Computed values

orthorhombic Ni5As2 (110) [Ibam], 10.3 Å film; BEEF-vdW (remark: doubtful: it includes the strain energy of another functional's geometry); surface energy 1.1 J/m2
CuGa2Te4 [I-42m], neutral Cu vacancy, 35-atom cell, from the pure elements; HSE06 (remark: doubtful: it includes the strain energy of another functional's geometry); formation energy 0.2 eV
monoclinic YInSe3 [Cm]; B1WC; calculated band gap 1.4 eV
Cr23C6-type Co23B6, Ge_Co (next to 3 B), 1 in 23; PBEsol; density of states within about 0.4 eV of the Fermi level 1.082 states/eV per atom; spin polarisation near the Fermi level -49.00 %; net spin moment of the cell 24.91 μB; largest spin moment on one atom 1.990 μB
CaV2O6 [C2/m], C substituting for O (site 3 of 3), 1 in 18; MVS; net spin moment of the cell 1.975 μB
monoclinic Zr2WPdSi4 [Pm]; PBEsol; volume 16 Å³/atom
pyrite-type SnO2 [Pa-3], Si substituting for O, 3.12% Si; HSE12s; calculated widest gap near the Fermi level 1.877 eV; calculated gap between filled and empty levels 1.147 eV [expt.: undoped SnO2 (P42/mnm): band gap = 3.6 eV (bulk)]
orthorhombic CsIO3 [Pmn21]; rSCAN; calculated band gap 3.4 eV [expt.: CsIO3 (R3m): band gap = 4.2 eV (powder)]
triclinic ordered Cd0.8Hg0.2Se0.2Te0.8 [P1]; r2SCAN; mean distance from Hg to its 4 nearest neighbours 2.811 Å
In3Ga2As2PSb2 [C2]; r2SCAN; formation energy -0.3 eV/atom
trigonal Mg2Al2Se3Te2 [P-3m1], free-standing 2D crystal, 2 layers; HSE06+D3; mean distance to the nearest neighbour 2.512 Å
orthorhombic CdS (010) [Pmmn], 19.1 Å film; LDA; electron affinity 4.9 eV [expt.: CdS (P63mc): electron affinity = 4.5 eV (n-type)]
orthorhombic CoNiGe4 [Fmmm], Al_Ge, 1 in 16; HSE06; density of states within about 0.4 eV of the Fermi level 0.261 states/eV per atom
orthorhombic NaSnBr3 [Cmc21], free-standing 2D crystal, 2 layers; HISS; calculated band gap 3.3 eV
InNbO4 [P2/c], Cd substituting for Nb, 1 in 4; PBEsol; substitution energy 11.5 eV
trigonal Co2AlSi2 [P-3m1], Ge_Co, 1 in 12; AM05 (remark: doubtful: it includes the strain energy of another functional's geometry); substitution energy 3.3 eV
tetragonal TiTa2Ru4Al (110) [P4/mmm], 6.6 Å film; HSE06 (remark: doubtful: it includes the strain energy of another functional's geometry); surface energy 2.7 J/m2
orthorhombic CaTiO3 (001) [Pnma], 8.0 Å film; HSEsol; calculated band gap 3.7 eV [expt.: bulk CaTiO3 (Pnma): band gap = 3.49 eV]
tetragonal LaAu2Zn2 [I4/mmm]; r2SCAN; lattice constant a 4.153 Å; lattice constant c 12.10 Å
tetragonal Al3AsSb2 (100) [I-4m2], 6.4 Å film; PBEsol (remark: doubtful); work function 4.8 eV
tetragonal LaPd4Se2 [P42/mnm], Cl_Se, 1 in 8; SCAN; density of states within about 0.4 eV of the Fermi level 0.380 states/eV per atom
Ru4CuAl5, (110) slab, about 9 Å thick ({310} on the underlying cubic axes), with Pt for the outermost Ru; BEEF-vdW; work function 4.7 eV
rhombohedral TiVO3 [R-3], F_O, 1 in 24; PBEsol; net spin moment of the cell 0.976 μB; largest spin moment on one atom 1.541 μB
cubic UNi4In [F-43m], Pb_In, 1 in 4; LDA+SOC; density of states within about 0.4 eV of the Fermi level 1.452 states/eV per atom; largest spin moment on one atom 0.078 μB; largest orbital moment on one atom, in size 0.147 μB